hybrid DFT (HSE06) gives lithium titanosilicate in P4/nmm a calculated band gap of 5.25 eV. hybrid DFT (HSE06) gives CuIn3Se5 in P21 a calculated band gap of 1.05 eV. When CuIn3Se5 (ordered vacancy compound) is measured, the band gap is 1.21 eV. hybrid DFT (HSE06) gives ordered Ba0.5Sr0.5Ge0.5Si1.5 in Pnma a calculated band gap of 1.10 eV. HSEsol gives ZnBaOTe in P63mc a calculated band gap of 2.98 eV. hybrid DFT (HSE06) predicts that VPdNaO4 in P4122 has a calculated band gap of 2.19 eV. hybrid DFT (HSE06) gives NbSbO5 in Cc a calculated band gap of 4.09 eV. G0W0@HSE06 with spin-orbit coupling predicts that Rh2HgS4 in Fd-3m (start: HSE06) has a calculated band gap of 1.77 eV. DFT (r2SCAN) predicts that HeNi2Si4 in R-3m (spin polarisation off) has a calculated band gap of 0.00 eV. hybrid DFT (HSE06) predicts that ZnCaO2 in R-3m has a calculated band gap of 4.44 eV. hybrid DFT (HSE06) gives In2LuTl3Se6 in C2/m a calculated band gap of 0.55 eV. DFT (r2SCAN) gives Cr4B3N in Cmcm a calculated band gap of 0.00 eV. hybrid DFT (HSE06) gives Cu2SrO2 in C2/m a calculated band gap of 2.27 eV. In experiments on Cu2SrO2 (I41/amd), the band gap is 3.2 eV (p-type). hybrid DFT (HSE06) gives Cd2ZnTeSe2 in P3m1 a calculated band gap of 0.81 eV. hybrid DFT (HSE06) gives calcium thorium phosphate in Pnma a calculated band gap of 7.12 eV. r2SCAN+rVV10 gives Ir2SbAsS2 in R3 a calculated band gap of 1.71 eV. DFT (r2SCAN) predicts that magnesium sulphide in P4mm has a calculated band gap of 0.62 eV. DFT (r2SCAN) predicts that BaRhSb in P213 has a calculated band gap of 0.00 eV. G0W0 with spin-orbit coupling predicts that PbO in Ibam has a calculated band gap of 3.02 eV. In experiments on PbO (tetragonal alpha-PbO (litharge), P4/nmm), the band gap is 1.8 eV (single crystal, reflectivity). DFT (r2SCAN) gives PtIrB2 in Pmma a calculated band gap of 0.00 eV. GW (G0W0@r2SCAN) predicts that TiO(SO4)·H2O in P212121 has a calculated band gap of 4.93 eV. hybrid DFT (HSE06) predicts that Ag3VS4 in Pmc21 has a calculated band gap of 1.32 eV. hybrid DFT (HSE06) predicts that boric oxide in Pbcn has a calculated band gap of 10.59 eV. Experiment gives B2O3 (α, hexagonal, P3121) a band gap of 9.0 eV. DFT (r2SCAN) predicts that ZrNbSi3Se in Cmcm has a calculated band gap of 0.00 eV. r2SCAN+rVV10 predicts that ordered CsIn0.5Ga0.5F3 in Fm-3m has a calculated band gap of 4.12 eV.